Crystal; Space group; System; Functional; Mean atomic volume [Å3/atom]; experiment
rhombohedral Ta2NbN3; R32, rhombohedral; biaxial ε_∥ = -1.6%, (10-10) plane; SevenNet-l3i5 (machine-learned potential); 11; -
tetragonal TaSbO5; I4mm, tetragonal; pressure: 4.5 GPa; DFT (PBE); 18; -
Mo; -; -; DFT (PBEsol); 15; volume 15.59 Å³/atom (diffraction)
monoclinic Ga2AlPAs2; C2, monoclinic; biaxial ε_∥ = +2.25%, (001) plane; MACE-MPA-0 (machine-learned potential); 23; -
tetragonal Sr4As2O; I4/mmm, tetragonal; uniaxial strain ε = -1.5% along [110]; PET-OMAD-S (machine-learned potential); 26; -
hexagonal CaCuP; P63/mmc, hexagonal; -; DFT (PBE); 19; -
trigonal Mg2ZnO3; P3m1, trigonal; P3m1 ordering, 17% unlike pairs; r2SCAN meta-GGA; 12; -
tetragonal Sr2ZrSnO6; P4/mmm, tetragonal; -; DFT (PBE); 14; -
tetragonal ZrPbS; P4/nmm, tetragonal; biaxial ε_∥ = -1.5%, (001) plane; DFT (PBEsol); 21; -
trigonal SnSi7; P3m1, trigonal; -; DFT (PBEsol); 22; -
trigonal In3SbAs2; P3m1, trigonal; -; DFT (PBEsol); 30; -
trigonal CaMg2AsBi; P3m1, trigonal; -; PET-OMat-S+D3(BJ) (machine-learned potential); 26; -